Calculated properties

Q: What does RPBE on rescaled r2SCAN geometries give for vanadium aluminum carbide [P63/mmc]?
A: The ΔE_f is -0.55 eV atom⁻¹.
When it is measured, the formation enthalpy is -188 kJ/mol, or -0.488 eV per atom (give or take 0.037, at 298 K, from a reaction's equilibrium temperature).

Task: estimate the detailed balance with unit sticking on rev-vdW-DF2 result for EtCpH/Ru(10-11) (EtCpH: 1-ethylcyclopentadiene) (remark: this method missed its lab check on binding energies).
Answer: log10 k_des(200 °C) in s⁻¹ -12.0, log10 k_des(300 °C) in s⁻¹ -6.6 and log10 k_des(400 °C) in s⁻¹ -2.8

Q: What does ωB97M-V//PBE0-D3(BJ) give for the gas-phase reaction GaMe2(NMe2) → GaMe(NMe2) + Me (remark: not checked against measurements)?
A: The bond strength as the dissociation enthalpy at T = 298 K is 323.8 kJ mol⁻¹, the reaction free energy at 298 K and 1 bar is 276 kJ mol⁻¹, the reaction free energy at 500 K and 1 bar is 242 kJ mol⁻¹ and the reaction free energy at 700 K and 1 bar is 209 kJ mol⁻¹.

Q: What does PBEsol (partly with r2SCAN force constants) + T-matrix and Boltzmann transport give for a Ba_Si center in 3C-silicon carbide (charge state +2, 4 unpaired electrons, free-carrier scattering neglected, defect concentration 1 × 10²⁰ cm⁻³) (remark: the same calculation in r2SCAN missed its lab check on dopants that give free carriers; the defect's scattering is probably a little low; leaves out scattering by the defect's spin or reorientation; may not be converged in the phonon mesh)?
A: The lattice thermal conductivity κ_L at 200 K is 184 W/(m·K), the lattice thermal conductivity κ_L at 400 K is 130 W/(m·K) and the lattice thermal conductivity κ_L at 600 K is 99.8 W/(m·K).

Task: estimate the DFT-r2SCAN result for an O atom (bonded to 1 In and 2 Ga; 1.60 Å from the defect) at interstitial H (charge -1; as a hydroxyl; nearest metals Ga at 2.3 Å, In at 2.5 Å, Ga at 2.6 Å, In at 2.8 Å and Ga at 2.9 Å) in amorphous In-Ga-Zn oxide (In:Ga:Zn = 1:2:1) (remark: not checked against measurements; a learned potential made the glass; it may ionize in a larger cell; metals trap two of the electrons, and in HSE06 such forms are almost never as stable as charge +1; includes a lasting rearrangement of the glass; without the cell's charged background, about 0.2 eV higher per unit of positive charge; with the core hole its sign may differ).
Answer: initial-state O 1s core-level binding energy shift relative to the O average in the defect-free film 0.48 eV and initial-state O 1s core-level binding energy shift relative to the same atom in the defect-free structure 0.25 eV

Q: What does LAK on r2SCAN geometries give for an O atom (bonded to 1 Ga and 3 Zn at 1.88 to 2.11 Å) in amorphous InGaZnO4 (cooled at 270 K/ps) (defect-free, quenched sample 8) (remark: such values missed their lab check; a learned potential made the glass)?
A: The ¹⁷O quadrupolar coupling constant C_Q is -1.59 MHz.

Task: estimate the DFT-r2SCAN result for oxygen interstitial (O_i) in a-In-Ga-Zn-O with In:Ga:Zn = 2:1:3 (at a site where it rests at charge 0 as a peroxide ion, with O bonded to Zn at 1.95 Å, Zn at 1.97 Å, Zn at 2.43 Å, and O bonded to Zn at 1.95 Å, In at 2.22 Å, Fermi level at the conduction band minimum, against ½O2) (remark: a learned potential made the glass; not checked against measurements, and a related check on crystals missed; one site in one model).
Answer: energy of formation for charge state 0 0.75 eV and energy of formation for charge state -2 -0.63 eV

Task: estimate the DFT-HSE06 result for B on Si's site next to interstitial Cu in α-quartz SiO2 [P3221] (charge +1, spin 1/2, about C1 symmetry, nucleus: O with 2 Si at 1.65 to 1.66 Å, 2.44 Å from the atom with the most spin).
Answer: ¹⁷O A-tensor eigenvalue of smallest magnitude -14.8 MHz, ¹⁷O principal hyperfine coupling constant (middle by magnitude) -14.9 MHz, oxygen-17 hyperfine interaction tensor eigenvalue farthest from zero -33.2 MHz and core spin-polarisation contribution to A_iso(¹⁷O) 4.42 MHz